Computed values

Crystal & Symmetry & Case & Theory & Remark & Result & experiment \\
\hline
trilithium tantalate & No. 31 & +1% uniaxial strain parallel to [001] & PET-OMat-S (machine-learned potential) & - & volume 12 Å³/atom & unstrained Li3TaO4 (C2/c): volume 9.39 Å³/atom (diffraction) \\
CuCoNi$_{2}$ & No. 187 & - & PET-OMat-S (machine-learned potential) & - & formation energy 0.0 eV/atom & - \\
NbNiSi$_{4}$ & No. 22 & at a pressure of 4 GPa & DFT-PBE & - & theoretical band gap 0.0 eV & - \\
L12 scandium trialuminide & No. 221 & - & DFT (LDA) & - & formation energy -0.5 eV/atom & formation enthalpy -174 kJ/mol (L12 ordered cubic, 300 K) \\
ordered PtGe$_{0.25}$Si$_{0.75}$ & No. 6 & keeping the Ni$_{4}$GeSi$_{3}$ lattice & DFT-r2SCAN & - & density of states within about 0.2 eV of the Fermi level 0.199 states/eV per atom & - \\
CuIn$_{2}$Sn$_{2}$ & No. 139 & - & PET-OMAD-S (machine-learned potential) & - & shear modulus (Hill average) 5.60 GPa; Young's modulus (Hill average) 16.22 GPa; elastic constant C11 74.37 GPa; elastic constant C12 41.97 GPa; elastic constant C13 46.17 GPa; elastic constant C33 54.45 GPa & - \\
rhombohedral BaTiO3 & R3m & +0.8% uniaxial strain along [0001] & DFT-PBEsol & doubtful & mean electron effective mass 1.09 m_e & unstrained BaTiO3 (P4mm): electron mass 6.5 m_e \\
BiInBr$_{6}$ & - & nanosheet, +2.4% in-plane biaxial strain & DFT (LDA) & - & energy relative to the unstrained cell 3.669 meV/atom; mean in-plane stress, positive in tension 0.450 N/m & - \\
IrMoO5 & Amm2 & +1.6% biaxial strain in the (001) plane, other dimensions held & DFT-PBEsol & doubtful & density of states within about 0.2 eV of the Fermi level 0.293 states/eV per atom & - \\
L12 LuAl$_{3}$ & No. 221 & keeping the LuGa$_{3}$ lattice & DFT-PBEsol & - & density of states within about 0.2 eV of the Fermi level 0.321 states/eV per atom; shear modulus (Hill average) 71.55 GPa; Young's modulus (Hill average) 169.1 GPa; elastic constant C11 178.8 GPa; elastic constant C12 43.34 GPa; elastic constant C44 74.21 GPa & - \\
VCr$_{2}$Sn & No. 225 & - & DFT-PBEsol & doubtful & elastic Debye temperature 437.3 K & - \\
Hf$_{2}$Zr$_{2}$Se$_{4}$Te$_{3}$S & - & nanosheet, uniaxially strained by +1% along a shortest lattice vector & DFT-PBEsol & - & energy relative to the unstrained cell 0.695 meV/atom; uniaxial stress, positive in tension 0.571 N/m & - \\
ordered Sc$_{0.5}$Ga$_{0.5}$N & No. 123 & - & DFT (LDA) & - & bulk modulus 222 GPa & - \\
Mg3S2Se & P-3m1 & -2% biaxial strain in the (11-20) plane & DFT (LDA) & - & lowest optical phonon at the zone centre (negative if imaginary) 119.5 cm⁻¹; mean electronic relative permittivity 5.889 & - \\
IrCo$_{4}$Si$_{10}$ & No. 139 & - & MACE-MPA-0 (machine-learned potential) & - & bulk modulus 180 GPa & - \\
Al3PAs2 & Imm2 & - & BLYP & - & volume 23 Å³/atom & - \\